Simulation summary

vdW-DF-cx run on Li2RhAl in F-43m, on the lattice of Li2RhGa finished: DOS within ~0.2 eV of EF = 0.331 states/eV per atom, average band velocity magnitude at EF = 7.809 10⁵ m/s
BLYP run on AlB2-type yttrium diboride, at 6 GPa finished: DOS within ~0.2 eV of EF = 0.319 states/eV per atom, average band velocity magnitude at EF = 5.922 10⁵ m/s, direction-averaged ωp = 5.068 eV, free-carrier plasma energy in the ab plane = 5.248 eV, bare c-axis plasma frequency ωp,c = 4.687 eV, direction-averaged ρλ = 11.89 10⁻¹⁶ Ω m²
r2SCAN run on columbium carbide (NbC) in P6̄m2, no. 187, on the lattice of NbN finished: DOS within ~0.2 eV of EF = 0.690 states/eV per atom, average band velocity magnitude at EF = 4.242 10⁵ m/s, direction-averaged ωp = 5.821 eV, free-carrier plasma energy in the ab plane = 5.867 eV, bare c-axis plasma frequency ωp,c = 5.727 eV, direction-averaged ρλ = 6.936 10⁻¹⁶ Ω m²
HSE06@PBE run on zinc blende ZnSe, at 0.5 GPa finished: computed energy gap = 2.4 eV; vs measured: ZnSe (F-43m) at ambient pressure: band gap = 2.7 eV (bulk)
SevenNet-0 (machine-learned potential) run on As₂GaIn₂P in I4̄m2, no. 119 finished: heat of formation = -0.3 eV per atom
SCAN run on L12 Pt₃Sn in Pm3̄m, no. 221, at 3 GPa finished: mean atomic volume = 16 Å^3/atom; vs measured: Pt3Sn (Pm-3m) at ambient pressure: volume = 16.00 Å³/atom (diffraction)
PBEsol run on AlBP₂ in P4̄m2, no. 115 finished: density ρ = 2.636 g/cm³, nearest-neighbor distance averaged over all atoms = 2.111 Å, a-axis length = 3.471 Å, lattice parameter c = 5.216 Å, avg. NN distance at the B site (4 neighbors) = 2.043 Å
LDA run on TiMo in Pm-3m finished: DOS within ~0.2 eV of EF = 1.594 states/eV per atom, average band velocity magnitude at EF = 4.522 10⁵ m/s, C11 = 255.9 GPa, C12 = 166.3 GPa, C44 = -0.68 GPa
GLLB-SC run on antifluorite Li2Se in Fm-3m, +0.5% biaxial strain in the (001) plane finished: orientationally averaged effective hole mass (harmonic average) = 0.672 m0
PET-OMAD-S (machine-learned potential) run on Ge3Si5 in P-4m2 finished: mean atomic volume = 21 Å^3/atom
PBEsol run on B2 AgMg, at 5 GPa finished: mean atomic volume = 17 Å^3/atom; vs measured: AgMg (Pm-3m) at ambient pressure: volume = 17.64 Å³/atom (diffraction)
RPBE run on 3C-carborundum, +1.5% biaxial strain in the (110) plane finished: CBM effective mass = 0.30 m0; vs measured: unstrained SiC (zincblende, F-43m): electron mass = 0.31 m_e
HSE06@PBE run on rock salt strontium monotelluride, +1.6% biaxial strain in the (001) plane finished: computed energy gap = 2.5 eV; vs measured: unstrained SrTe (Fm-3m): smallest direct gap = 3.6 eV (optical spectroscopy)
PBE run on InAl2N3 in I-4m2 finished: mean atomic volume = 12 Å^3/atom
PBEsol run on rutile-type osmium(IV) oxide, +1% biaxial strain in the (001) plane (remark: without LO-TO splitting) finished: highest optical phonon frequency at Γ = 704 cm⁻¹; vs measured: unstrained OsO2 (P42/mnm): highest zone-centre phonon = 726 cm⁻¹ (single crystal, polarized Raman)
TPSS run on AlB₃N₄ in P4̄3m, no. 215 finished: excess enthalpy over a mechanical mixture of F4̄3m BN and F4̄3m AlN = 297.3 meV/atom
PBEsol run on alpha-strontium finished: highest zone-center phonon frequency of the computed cell = 108.3 cm⁻¹, polycrystalline Poisson's ratio ν (Hill average) = 0.276; vs measured: Poisson's ratio = 0.28 (fcc, polycrystal, derived from measured elastic moduli)
PBE+D3(BJ) run on 2H-stannic sulfide, +1% biaxial strain in the (0001) plane finished: bulk modulus K = 34 GPa; vs measured: SnS2 (berndtite, P-3m1): bulk modulus = 29 GPa (single crystal, isothermal, linear P-V fit to 5 GPa, static compression)
PBEsol run on vacancy-ordered double perovskite cesium chlorostannate, +1% biaxial strain in the (001) plane finished: energy relative to the unstrained structure = 0.188 meV/atom, direction-averaged in-plane stress σip (positive for tension) = 0.166 GPa
r2SCAN run on Ta2CSi in Pmm2, on the lattice of W2CSi finished: computed energy gap = 0.0 eV
PET-OMAD-S (machine-learned potential) run on Ga₂Li₃ in R3̄m, no. 166 finished: C44 = 27.75 GPa, polycrystalline Poisson's ratio ν (Hill average) = 0.187, polycrystalline longitudinal sound velocity = 4.674 km s⁻¹, speed of sound (shear waves, polycrystal) = 2.901 km s⁻¹, elastic-constant Debye temperature TD = 388.9 K
PBE run on Al₃Rh in Pm3̄m, no. 221 finished: DOS within ~0.2 eV of EF = 0.330 states/eV per atom
r2SCAN run on dipotassium telluride (K₂Te) in Fm3̄m, no. 225 finished: computed minimum direct band gap = 2.640 eV
PBE0 run on zinc blende cadmium monosulfide finished: computed minimum direct band gap = 2.856 eV; vs measured: band gap = 2.42 eV (sphalerite, 298 K)
LDA run on zinc blende aluminium arsenide, +1% uniaxial strain along [001] finished: orientationally averaged effective hole mass (harmonic average) = 0.221 m0
r2SCAN run on Al₂IrRh in P4/mmm, no. 123, 1 + 1 superlattice finished: mean atomic volume = 13 Å^3/atom
LDA run on MoW2 in I4/mmm, on the lattice of NbW2 finished: bulk modulus K = 272 GPa
PBEsol run on C₂HfNb in R3̄m, no. 166, on the lattice of HfZrC2 finished: DOS within ~0.2 eV of EF = 0.338 states/eV per atom, average band velocity magnitude at EF = 6.080 10⁵ m/s, direction-averaged ωp = 5.453 eV, free-carrier plasma energy in the ab plane = 5.348 eV, bare c-axis plasma frequency ωp,c = 5.657 eV, direction-averaged ρλ = 10.94 10⁻¹⁶ Ω m²
GW (G0W0@PBE) run on Rb2SiF6 in Fm-3m, on the lattice of K2SiF6 finished: computed minimum direct band gap = 12.20 eV
PET-OMat-S (machine-learned potential) run on cubic dirubidium sulfide, at 4 GPa finished: mean atomic volume = 34 Å^3/atom; vs measured: Rb2S (Fm-3m) at ambient pressure: volume = 37.31 Å³/atom (diffraction)
r2SCAN run on CN₂TaW₂ in P6̄m2, no. 187 finished: mean atomic volume = 10 Å^3/atom
GW (G0W0@PBE) run on diyttrium dioxide sulfide (Y₂O₂S) in P3̄m1, no. 164, on the lattice of La2O2S finished: computed energy gap = 4.0 eV; vs measured: unstrained Y2O2S (P-3m1): band gap = 4.8 eV